Zn2CdSSe2 in No. 1
functional: Stillinger-Weber (force field)
shear modulus (Hill average): 33.37 GPa
Young's modulus (Hill average): 86.26 GPa
highest zone-centre vibration of the computed cell: 436.3 cm⁻¹
energy of mixing from Cd3SSe2 and Zn3SSe2 in the R3 structure: 12.42 meV/atom
Poisson's ratio (Hill average): 0.292
longitudinal speed of sound in a polycrystal: 4.707 km/s

SrCdSnH2 in P3m1
functional: r²SCAN
remark: doubtful
shear modulus (Hill average): 24.49 GPa
Young's modulus (Hill average): 60.68 GPa
elastic constant C11: 86.77 GPa
elastic constant C12: 35.52 GPa
elastic constant C13: 19.54 GPa
elastic constant C33: 47.76 GPa

Pd2SiGe in No. 26
functional: PET-MAD-S 1.6 (machine-learned potential)
shear modulus (Hill average): 57.12 GPa
Young's modulus (Hill average): 149.9 GPa
highest zone-centre vibration of the computed cell: 333.0 cm⁻¹
energy of mixing from PdSi and PdGe in the Pnma structure: 16.25 meV/atom
Poisson's ratio (Hill average): 0.313
longitudinal speed of sound in a polycrystal: 4.994 km/s

Ga4SbAs3 in No. 215
functional: GGA-PBEsol
shear modulus (Hill average): 38.49 GPa
Young's modulus (Hill average): 96.12 GPa
energy of mixing from GaAs and GaSb in the F-43m structure: 25.11 meV/atom
Poisson's ratio (Hill average): 0.249
Vickers hardness (empirical estimate): 5.811 GPa
longitudinal speed of sound in a polycrystal: 4.624 km/s

CdCuGeO4 in No. 26
functional: MACE-MPA-0 (machine-learned potential)
shear modulus (Hill average): 37.61 GPa
Young's modulus (Hill average): 100.8 GPa
highest zone-centre vibration of the computed cell: 583.3 cm⁻¹
Poisson's ratio (Hill average): 0.341
longitudinal speed of sound in a polycrystal: 4.921 km/s
transverse speed of sound in a polycrystal: 2.419 km/s

IrCo3Si4 in No. 146
functional: r2SCAN+rVV10
shear modulus (Hill average): 111.9 GPa
Young's modulus (Hill average): 292.7 GPa
elastic constant C11: 396.6 GPa
elastic constant C12: 176.0 GPa
elastic constant C13: 177.3 GPa

In4AsN3 in No. 215
functional: r2SCAN+rVV10
shear modulus (Hill average): 39.41 GPa
Young's modulus (Hill average): 105.6 GPa
elastic constant C11: 142.8 GPa
elastic constant C12: 93.10 GPa
elastic constant C44: 53.70 GPa
Poisson's ratio (Hill average): 0.340

In2Ga2As3Sb in No. 160
functional: PET-MAD-S 1.6 (machine-learned potential)
shear modulus (Hill average): 28.95 GPa
Young's modulus (Hill average): 73.89 GPa
elastic constant C11: 98.28 GPa
elastic constant C12: 35.38 GPa
elastic constant C13: 29.39 GPa
elastic constant C33: 111.0 GPa

Co4CuAg3 in P-6m2
functional: PET-OMat-S (machine-learned potential)
shear modulus (Hill average): 45.39 GPa
Young's modulus (Hill average): 121.9 GPa
elastic constant C11: 204.9 GPa
elastic constant C12: 114.0 GPa
elastic constant C13: 78.48 GPa
elastic constant C33: 214.2 GPa

Si3GeO8 in No. 5
functional: rigid-ion Morse (force field)
shear modulus (Hill average): 31.94 GPa
Young's modulus (Hill average): 43.57 GPa

MnFeCo in No. 156
functional: PET-OMat-S (machine-learned potential)
shear modulus (Hill average): 124.4 GPa
Young's modulus (Hill average): 306.5 GPa
elastic constant C11: 400.4 GPa
elastic constant C12: 107.0 GPa
elastic constant C13: 55.78 GPa
elastic constant C33: 476.3 GPa

PbSnSSe in No. 160
functional: PET-OMAD-S (machine-learned potential)
shear modulus (Hill average): 24.59 GPa
Young's modulus (Hill average): 63.82 GPa
elastic constant C11: 85.29 GPa
elastic constant C12: 29.89 GPa
elastic constant C13: 43.98 GPa
elastic constant C33: 67.26 GPa

Zr4CuHg in No. 123
functional: SevenNet-l3i5 (machine-learned potential)
shear modulus (Hill average): 21.10 GPa
Young's modulus (Hill average): 58.90 GPa
elastic constant C11: 110.9 GPa
elastic constant C12: 77.91 GPa
elastic constant C13: 91.74 GPa
elastic constant C33: 105.3 GPa

Mg4SnSiO8 in F-43m
functional: GGA-PBE
shear modulus (Hill average): 75.99 GPa
Young's modulus (Hill average): 193.6 GPa
highest zone-centre vibration of the computed cell: 746.7 cm⁻¹
Poisson's ratio (Hill average): 0.274
longitudinal speed of sound in a polycrystal: 7.767 km/s
transverse speed of sound in a polycrystal: 4.334 km/s

GaAs
functional: GGA-PBEsol
shear modulus (Hill average): 41.83 GPa
Young's modulus (Hill average): 104.9 GPa
elastic constant C11: 110.3 GPa
elastic constant C12: 51.60 GPa
elastic constant C44: 53.06 GPa
Poisson's ratio (Hill average): 0.254
experimental value: shear modulus 46.6 GPa, Young's modulus 120 GPa (zincblende), C11 118.77 GPa (zincblende, single crystal, 298 K, adiabatic), C12 53.5 GPa (293 K), C44 59.4 GPa (at room temperature, on a single crystal), Poisson's ratio 0.24

In2Ga2P2SbAs in No. 6
functional: PET-MAD-S 1.6+D3(BJ) (machine-learned potential)
shear modulus (Hill average): 32.93 GPa
Young's modulus (Hill average): 84.07 GPa
highest zone-centre vibration of the computed cell: 353.9 cm⁻¹
energy of mixing from InGaPSb and InGaPAs in the Pmc21 structure: 11.06 meV/atom
Poisson's ratio (Hill average): 0.277
Vickers hardness (empirical estimate): 4.972 GPa